{"formula": "marcasite-type RuP2", "sg": "Pnnm", "xc": "DFT-PBE", "ΔE_f [eV per atom]": -0.6}
{"formula": "zincblende AlAs", "sg": "F4̄3m, no. 216", "xc": "vdW-DF2", "ΔE_f [eV per atom]": -0.7, "measured": "formation enthalpy = -27.8 kcal/mol (298 K)"}
{"formula": "intermetallic TaPt₃", "sg": "P2₁/m, no. 11", "xc": "optB88-vdW", "atomic volume [Å^3/atom]": 16, "measured": "volume = 15.35 Å³/atom (diffraction)"}
{"formula": "rocksalt LiH", "xc": "revPBE+D3", "C33 [GPa]": 124, "C44 [GPa]": 56.7, "C66 [GPa]": 56.7, "measured": "C44 = 45.01 GPa (single crystal, 298 K, natural Li isotopes, adiabatic)"}
{"formula": "ordered chalcopyrite ZnSnP₂", "xc": "DFT-r2SCAN", "ΔE_f [eV per atom]": -0.3, "measured": "formation enthalpy = -86.6 kJ/mol, or -0.224 eV/atom"}
{"formula": "CsHoZnTe₃ (cesium holmium zinc telluride)", "sg": "Cmcm, no. 63", "case": "lattice parameters and atomic positions from r2SCAN+rVV10", "xc": "CAM-B3LYP", "remark": "4f levels left out", "theoretical energy band gap [eV]": 4.6, "measured": "band gap = 2.12 eV (approximate value)"}
{"formula": "La₂Zr₂O₇ (lanthanum zirconium oxide)", "sg": "Fd3̄m, no. 227", "xc": "B3LYP", "C33 [GPa]": 277, "C44 [GPa]": 90.8, "C66 [GPa]": 90.8}
{"formula": "anglesite (PbSO4)", "sg": "Pnma", "xc": "HSE06+D3", "remark": "D3 may have made this false", "clamped-ion dielectric permittivity ε(∞)": 3.34}
{"formula": "Fe4O5", "sg": "Cmcm", "xc": "r2SCAN0", "ΔE_f [eV per atom]": -1.9}
{"formula": "orthorhombic Ba2SiO4", "sg": "Pnma", "xc": "PBE0", "lattice parameter a [Å]": 7.496, "cell length b [Å]": 5.807, "c-axis lattice parameter [Å]": 10.285, "measured": "a = 7.507, b = 5.811, c = 10.22 Å (powder XRD, on the paper's own axes)"}
{"formula": "NaCl-type BaO", "xc": "HSEsol", "NAC-corrected ω_max at Γ [cm⁻¹]": 418, "ω_LO(q → 0) [cm⁻¹]": 418, "measured": "zone-centre LO phonon = 440 cm⁻¹"}
{"formula": "chiolite Na₅Al₃F₁₄", "xc": "r2SCAN+rVV10", "lattice parameter a [Å]": 6.909, "c-axis lattice parameter [Å]": 10.318, "measured": "a = 7.01, c = 10.41 Å (chiolite)"}
{"formula": "monoclinic KClO₃", "sg": "P2₁/m, no. 11", "xc": "LAK", "ΔE_f [eV per atom]": -0.8, "measured": "formation enthalpy = -93.5 kcal/mol (298 K)"}
{"formula": "monoclinic GeP", "sg": "C2/m", "case": "on the r2SCAN+rVV10 structure", "xc": "HSE06 with spin-orbit coupling", "theoretical energy band gap [eV]": 1.1, "measured": "band gap = 0.9 eV"}
{"formula": "A15 V₃Ir", "sg": "Pm3̄n, no. 223", "xc": "DFT-r2SCAN", "atomic volume [Å^3/atom]": 14, "measured": "volume = 13.70 Å³/atom (diffraction)"}
{"formula": "AsSeI", "sg": "P21/c", "xc": "LAK", "lattice parameter a [Å]": 9.274, "cell length b [Å]": 4.717, "c-axis lattice parameter [Å]": 12.863, "lattice angle β [degrees]": 130.39}
{"formula": "B2 YRh", "sg": "Pm-3m", "xc": "r2SCAN+D3", "ΔE_f [eV per atom]": -0.9, "measured": "formation enthalpy = -152 kJ/mol (298 K, high temperature calorimetry)"}
{"formula": "YAH (YAlO₃)", "xc": "vdW-DF3-opt2", "lattice parameter a [Å]": 3.455, "c-axis lattice parameter [Å]": 11.422, "measured": "a = 3.68, c = 10.52 Å (diffraction)"}
{"formula": "intermetallic GdIr₂", "sg": "Fd3̄m, no. 227", "xc": "r2SCAN+D4", "lattice parameter a [Å]": 7.543, "measured": "a = 7.55 Å (C15 Cu2Mg type)"}
{"formula": "TiS₃ (titanium sulfide)", "sg": "P2₁/m, no. 11", "xc": "DFT-HSE06", "cell length b [Å]": 3.394, "c-axis lattice parameter [Å]": 9.463, "lattice angle β [degrees]": 97.36, "measured": "a = 4.968, b = 3.401, c = 8.81 Å (295 K, powder X-ray diffraction, on the paper's own axes)"}
{"formula": "Rb₂ZrF₆ (rubidium zirconium fluoride)", "sg": "P3̄m1, no. 164", "xc": "HSE06+D3", "ΔE_f [eV per atom]": -3.6}
{"formula": "TiOBr", "sg": "Pmmn, no. 59", "xc": "DFT-PBE", "remark": "it relaxed far from the starting structure", "atomic volume [Å^3/atom]": 21, "measured": "volume = 18.77 Å³/atom (diffraction)"}
{"formula": "orthorhombic ZnAs", "xc": "BEEF-vdW", "lattice parameter a [Å]": 5.848, "cell length b [Å]": 7.365, "c-axis lattice parameter [Å]": 7.694, "measured": "a = 5.677, b = 7.28, c = 7.559 Å (X-ray diffraction, on the paper's own axes)"}
{"formula": "B1 KI", "xc": "optB86b-vdW", "remark": "without LO-TO splitting", "highest-frequency Γ mode without LO–TO splitting [cm⁻¹]": 107, "measured": "KI (Fm-3m): highest zone-centre phonon = 101 cm⁻¹ (film, far-infrared transmission)"}